FeBiI (Pmn2₁, No. 31) was studied in GGA-PBEsol, where its lattice constant a equals 3.734 Å, its unit-cell edge length b equals 5.839 Å, its lattice parameter c equals 6.521 Å, its ρ_calc equals 9.150 g/cm3 and its mean nearest-neighbour distance equals 2.615 Å.
NdV4Mn3O12 (C2/m) was studied in PBE+U, where its lattice constant a equals 10.68 Å, its unit-cell edge length b equals 7.665 Å, its lattice parameter c equals 7.528 Å and its conventional unit-cell parameter β equals 134.8 °.
Zr₂CN (Fmmm, No. 69) was studied in GGA-PBEsol, where its lattice constant a equals 6.526 Å, its unit-cell edge length b equals 9.228 Å, its lattice parameter c equals 13.06 Å, its ρ_calc equals 7.039 g/cm3, its mean nearest-neighbour distance equals 2.295 Å and its d_min(Zr–any atom) equals 2.281 Å.
Within GGA-PBEsol, VPtNi (Imm2, No. 44) is found to have a lattice constant a of 2.653 Å, a unit-cell edge length b of 3.613 Å, a lattice parameter c of 7.916 Å, a ρ_calc of 13.34 g/cm3 and a mean nearest-neighbour distance of 2.575 Å.
Within GGA-PBE, TiCoGa₅ (P4/mmm, No. 123) (-1% uniaxial deformation along [001]) is found to have a lattice constant a of 4.092 Å, a lattice parameter c of 6.439 Å, a ρ_calc of 7.014 g/cm3, a mean nearest-neighbour distance of 2.535 Å, a minimum first-shell distance around Ga of 2.430 Å and a maximum first-shell Ga–neighbour separation r_max of 2.893 Å.
Within GGA-PBEsol, HfZr₂O₆ (Immm, No. 71) (at p = 1.5 GPa) is found to have a lattice constant a of 3.565 Å, a unit-cell edge length b of 5.042 Å, a lattice parameter c of 10.70 Å, a ρ_calc of 7.893 g/cm3, a mean nearest-neighbour distance of 2.176 Å and a minimum first-shell distance around Zr of 2.187 Å.
Within PBE+D3(BJ), AlBN₂ (P6̄m2, No. 187) is found to have a lattice constant a of 2.868 Å, a ρ_calc of 2.080 g/cm3 and a mean nearest-neighbour distance of 1.656 Å.
Within GGA-PBEsol, MgScGe₂ (Amm2, No. 38) (-1.6% biaxial strain parallel to (001)) is found to have a lattice constant a of 3.686 Å, a unit-cell edge length b of 3.976 Å, a lattice parameter c of 10.05 Å, a ρ_calc of 4.836 g/cm3, a mean nearest-neighbour distance of 2.651 Å and a minimum first-shell distance around Sc of 2.746 Å.
Within GGA-PBEsol, CoPd (R3̄m, No. 166) (-1.5% uniaxial deformation along [0001]) is found to have a lattice constant a of 2.652 Å, a lattice parameter c of 12.52 Å, a ρ_calc of 10.80 g/cm3, a mean nearest-neighbour distance of 2.588 Å, a minimum first-shell distance around Pd of 2.588 Å and a maximum first-shell Pd–neighbour separation r_max of 2.652 Å.
Cd5S2Se2Te (I-4m2) (at 2 GPa) was studied in GGA-PBEsol, where its lattice constant a equals 4.257 Å, its lattice parameter c equals 29.80 Å, its ρ_calc equals 5.607 g/cm3, its mean nearest-neighbour distance equals 2.570 Å, its minimum first-shell distance around S equals 2.522 Å and its maximum first-shell S–neighbour separation r_max equals 2.525 Å.
Pb₂ZrSnO₆ (R3m, No. 160) (-0.75% uniaxial deformation along [0001]) was studied in GGA-PBE, where its lattice constant a equals 5.898 Å, its lattice parameter c equals 14.56 Å, its ρ_calc equals 8.180 g/cm3, its mean nearest-neighbour distance equals 2.139 Å, its minimum first-shell distance around Sn equals 2.053 Å and its maximum first-shell Sn–neighbour separation r_max equals 2.130 Å.
Within GGA-PBEsol, a freestanding sheet of nickelous bromide is found to have a lattice constant a of 3.604 Å, a mean nearest-neighbour distance of 2.498 Å, a vertical distance between the top and bottom atoms of 2.764 Å, a minimum first-shell distance around Ni of 2.498 Å and a maximum first-shell Ni–neighbour separation r_max of 2.498 Å.
GeSi2O6 (C222) (-0.8% uniaxial strain along [100]) was studied in GGA-PBE, where its lattice constant a equals 5.126 Å, its unit-cell edge length b equals 9.115 Å, its lattice parameter c equals 5.723 Å, its ρ_calc equals 2.792 g/cm3, its mean nearest-neighbour distance equals 1.636 Å and its minimum first-shell distance around Si equals 1.619 Å.
Within GGA-PBE, a freestanding sheet of MoReS₄ is found to have a lattice constant a of 3.140 Å, a unit-cell edge length b of 5.560 Å, a mean nearest-neighbour distance of 2.395 Å and a vertical distance between the top and bottom atoms of 3.272 Å.
Within GGA-PBEsol, Fe₃CoPtNi (P4mm, No. 99) is found to have a lattice constant a of 2.641 Å, a lattice parameter c of 10.12 Å, a ρ_calc of 11.29 g/cm3, a mean nearest-neighbour distance of 2.473 Å, a minimum first-shell distance around Ni of 2.466 Å and a maximum first-shell Ni–neighbour separation r_max of 2.641 Å.
Within GGA-PBEsol, pyrite cobalt disulphide (at p = 3 GPa) is found to have a lattice constant a of 5.352 Å, a ρ_calc of 5.331 g/cm3, a mean nearest-neighbour distance of 2.221 Å, a minimum first-shell distance around Co of 2.228 Å, a maximum first-shell Co–neighbour separation r_max of 2.228 Å and a dilatation ΔV/V of -2.487 %. When CoS2 (cP12, Pa-3) at ambient pressure is measured, a = 5.53 Å. When CoS2 (cattierite, Pa-3) at ambient pressure is measured, the density is 4.8 g/cm³ (calculated from X-ray cell).
Y₃AlO₆ (R3, No. 146) (+0.8% biaxial strain parallel to (0001)) was studied in GGA-PBEsol, where its lattice constant a equals 5.564 Å, its lattice parameter c equals 14.05 Å, its ρ_calc equals 5.153 g/cm3, its mean nearest-neighbour distance equals 2.039 Å, its minimum first-shell distance around O equals 1.946 Å and its maximum first-shell O–neighbour separation r_max equals 2.354 Å.
Within r²SCAN, Ru₂Rh (Cmcm, No. 63) is found to have a lattice constant a of 8.120 Å, a unit-cell edge length b of 4.688 Å, a lattice parameter c of 4.287 Å, a ρ_calc of 12.42 g/cm3, a mean nearest-neighbour distance of 2.650 Å and a minimum first-shell distance around Rh of 2.655 Å.
Within r²SCAN, anhydrous magnesium sulfate (Cmcm, No. 63) is found to have a lattice constant a of 5.171 Å, a unit-cell edge length b of 7.875 Å, a lattice parameter c of 6.426 Å, a ρ_calc of 3.055 g/cm3, a mean nearest-neighbour distance of 1.558 Å and a minimum first-shell distance around Mg of 2.003 Å. In experiments on it, a = 5.169, b = 7.868, c = 6.467 Å (4 K, diffraction, on the paper's own axes) and the density is 2.96 g/cm³ (orthorhombic).
Within PBE+D3(BJ), WVAs₂Cl₂ (P6̄m2, No. 187) (at p = 4 GPa) is found to have a lattice constant a of 2.937 Å, a lattice parameter c of 13.17 Å, a ρ_calc of 7.685 g/cm3, a mean nearest-neighbour distance of 2.529 Å, a minimum first-shell distance around Cl of 2.510 Å and a maximum first-shell Cl–neighbour separation r_max of 2.510 Å.
W3GeSi5 (Fmm2) (-3% uniaxial strain along [001]) was studied in r²SCAN, where its lattice constant a equals 4.598 Å, its unit-cell edge length b equals 13.79 Å, its lattice parameter c equals 7.626 Å, its ρ_calc equals 10.50 g/cm3, its mean nearest-neighbour distance equals 2.528 Å and its minimum first-shell distance around Si equals 2.511 Å.
Within r²SCAN, ordered Hf₀.₂₅Ti₀.₇₅N (Cmmm, No. 65) (+2% biaxial strain parallel to (100)) is found to have a lattice constant a of 6.027 Å, a unit-cell edge length b of 8.813 Å, a lattice parameter c of 3.124 Å, a ρ_calc of 7.569 g/cm3, a mean nearest-neighbour distance of 2.165 Å and a minimum first-shell distance around Ti of 2.149 Å.
Within GGA-PBE, wurtzite zinc monoxide (P6₃mc, No. 186) (-1.5% biaxial strain parallel to (112̄0)) is found to have a lattice constant a of 3.264 Å, a lattice parameter c of 5.226 Å, a ρ_calc of 5.520 g/cm3, a mean nearest-neighbour distance of 1.995 Å, a minimum first-shell distance around Zn of 1.995 Å and a maximum first-shell Zn–neighbour separation r_max of 2.002 Å. In the lab, unstrained ZnO (wurtzite, P63mc) shows a = 3.249, c = 5.207 Å (298 K, natural zincite). In the lab, unstrained ZnO (zincite, P63mc) shows a density of 5.66 g/cm³ (293 K).
Within GGA-PBEsol, Ga₃AsSb₂ (I4̄m2, No. 119) is found to have a lattice constant a of 4.219 Å, a lattice parameter c of 17.88 Å, a ρ_calc of 5.507 g/cm3 and a mean nearest-neighbour distance of 2.564 Å.
Within rev-vdW-DF2, PbHfCO (P3m1, No. 156) (at p = 6 GPa) (remark: doubtful) is found to have a lattice constant a of 3.533 Å, a lattice parameter c of 6.441 Å, a minimum first-shell distance around O of 1.973 Å and a maximum first-shell O–neighbour separation r_max of 1.973 Å.
Ti5Se4 (I4/m) was studied in r²SCAN, where its lattice constant a equals 9.680 Å, its lattice parameter c equals 3.496 Å, its ρ_calc equals 5.628 g/cm3, its mean nearest-neighbour distance equals 2.600 Å, its minimum first-shell distance around Ti equals 2.589 Å and its maximum first-shell Ti–neighbour separation r_max equals 2.847 Å.
Within GGA-PBEsol, TiNbSi₄ (F222, No. 22) (-0.75% uniaxial deformation along [001]) is found to have a lattice constant a of 4.791 Å, a unit-cell edge length b of 8.263 Å, a lattice parameter c of 8.503 Å, a ρ_calc of 4.994 g/cm3, a mean nearest-neighbour distance of 2.521 Å and a minimum first-shell distance around Nb of 2.560 Å.
Within PBE+U, Eu₄ZrZn₁₅ (R3̄m, No. 166) is found to have a lattice constant a of 6.146 Å and a lattice parameter c of 38.93 Å.
ScVSiGe (Pmc21) (-1.6% biaxial strain in the (100) plane) was studied in GGA-PBEsol, where its lattice constant a equals 3.748 Å, its unit-cell edge length b equals 4.985 Å, its lattice parameter c equals 6.561 Å, its ρ_calc equals 5.327 g/cm3, its mean nearest-neighbour distance equals 2.509 Å and its minimum first-shell distance around Sc equals 2.555 Å.
cubic diamond (carbon) was studied in GGA-PBE, where its lattice constant a equals 3.573 Å, its ρ_calc equals 3.497 g/cm3 and its mean nearest-neighbour distance equals 1.547 Å. In the lab, it shows a = 3.567 Å (diamond, 300 K) and a density of 3.52 g/cm³ (diamond, CVD).
Within GGA-PBE, Pd₂Ni₂SiGe₃ (Pm, No. 6) is found to have a lattice constant a of 5.642 Å, a unit-cell edge length b of 3.471 Å, a lattice parameter c of 6.045 Å, a ρ_calc of 8.082 g/cm3, a mean nearest-neighbour distance of 2.393 Å and a conventional unit-cell parameter β of 90.34 °.
Within GGA-PBE, cubic Laves phase Mg₂La is found to have a lattice constant a of 8.779 Å, a ρ_calc of 3.682 g/cm3 and a mean nearest-neighbour distance of 3.282 Å. In the lab, it shows a = 8.787 Å (diffraction) and a density of 3.677 g/cm³.